Computed values

## BiSbTe₃, nanosheet
DFT-PBEsol results
IP: 5.14 eV

## (110)-oriented zinc-blende gallium antimonide surface, 8.8 Å thin film
DFT-PBE results
IP: 4.53 eV
experiment: ionisation energy = 4.76 eV (single crystal, (110) face, photoelectric threshold)

## MnP₂SnSe₆, nanosheet
DFT-PBE results
IP: 4.77 eV

## ZnGeN₂ (zinc germanium nitride) (R3m, No. 160), (11-20) slab, 9.5 Å thin film
DFT (LDA) results
IP: 5.66 eV

## (11-20)-oriented wurtzite zinc sulfide surface (P6₃mc, No. 186), 3.8 Å thin film
PBE+D3 results
IP: 6.34 eV
experiment: ZnS (phase not stated): ionisation energy = 7.5 eV

## Sr3P4 (Fdd2), (010) surface, 8.6 Å film
DFT-PBEsol results
IP: 3.22 eV

## (001)-oriented CaC2-type barium peroxide surface, 6.9 Å thin film
DFT-PBE results
IP: 4.38 eV

## (11-20)-oriented Ge₃SSeTe surface (P3m1, No. 156), 7.9 Å thin film
WC results
IP: 4.72 eV

## CuInTe₂ (copper indium telluride) (I-42d, No. 122), (110) slab, 8.7 Å thin film
DFT-PBEsol results
IP: 4.73 eV

## (001)-oriented NaCl-type barium oxide surface, 5.5 Å thin film
WC results
IP: 2.38 eV
experiment: BaO (Fm-3m): ionisation energy = 5 eV (photoemission threshold)

## ZnSnO3 (C2/m), (001) surface, 15.1 Å film
DFT-PBEsol results
IP: 7.74 eV

## BiSbSeTe₂ (P2/m, No. 10), nanosheet, layer count 3
DFT-r2SCAN results
IP: 5.02 eV

## NiS (nickel(II) sulfide) (P4₂/mmc, No. 131), (101) slab, 8.5 Å thin film
DFT (LDA) results
IP: 5.29 eV

## SiO2 (C2221), (110) surface, 4.3 Å film
DFT (LDA) results
IP: 8.66 eV
experiment: SiO2 (amorphous): ionisation energy = 9.4 eV

## KH (potassium hydride) (Fm-3m, No. 225), (001) slab, 11.2 Å thin film
r2SCAN+D3(BJ) results
IP: 4.02 eV

## Ge₄SSe₃, nanosheet
DFT-PBE results
IP: 4.24 eV

## (100)-oriented Si₂CGe surface (Pmn2₁, No. 31), 10.1 Å thin film
DFT (LDA) results
IP: 5.06 eV

## PdSeO3 (P21/m), sheet, 2 layers
HSE06@PBE results
IP: 6.30 eV

## OsSe2 (Pa-3), (001) surface, 8.9 Å film
DFT-PBEsol results
IP: 4.82 eV

## (0001)-oriented beta-silicon nitride surface (P6₃/m, No. 176), 5.8 Å thin film
RPBE results
IP: 6.06 eV

## HfGeO₄ (hafnium germanate) (Cmmm, No. 65), (100) slab, 9.7 Å thin film
DFT-PBEsol results
IP: 7.68 eV

## (11-20)-oriented HfZr₂S₆ surface (P-3m1, No. 164), 4.7 Å thin film
DFT-r2SCAN results
IP: 5.41 eV

## 1T-tin disulfide, nanosheet, 1 monolayer
LAK results
IP: 7.24 eV
experiment: SnS2 (P-3m1): ionisation energy = 6.54 eV

## SnO (tin monoxide) (Pmn2₁, No. 31), nanosheet, 1 monolayer
revTPSS results
IP: 5.49 eV
experiment: SnO (P4/nmm): ionisation energy = 4.65 eV (film, p-type, measured in air, photoelectron spectroscopy in air)

## BiSeI (bismuth selenoiodide) (Pnma, No. 62), (010) slab, 8.4 Å thin film
DFT-PBEsol results
IP: 5.86 eV
experiment: BiSeI (Pnma): ionisation energy = 6.3 eV (approximate; BiOI contamination observed on sample surface)

## Ga2NP (P3m1), (11-20) surface, 3.5 Å film
PBE+D3(BJ) results
IP: 5.38 eV

## (11-20)-oriented HfSiC₂ surface (R3m, No. 160), 8.2 Å thin film
HSE06@PBE results
IP: 4.18 eV

## CdZnCl₄ (C2/m, No. 12), nanosheet, layer count 2
PBE+D3 results
IP: 7.83 eV

## α-tin selenide, nanosheet, layer count 3
DFT (LDA) results
IP: 4.62 eV
experiment: SnSe (orthorhombic (GeS-type, Pnma)): ionisation energy = 4.92 eV ((100) face, XPS secondary cut-off)

## BiSbSe₂Te (R3m, No. 160), nanosheet, 1 monolayer
r2SCAN+D3(BJ) results
IP: 5.77 eV

## vacancy-ordered double perovskite cesium hexachloroplumbate(IV) (Fm-3m, No. 225), (111) slab, 18.8 Å thin film
DFT-PBEsol results
IP: 6.95 eV

## (11-20)-oriented MgZnO₂ surface (R3m, No. 160), 9.7 Å thin film
PBE+D3(BJ) results
IP: 5.23 eV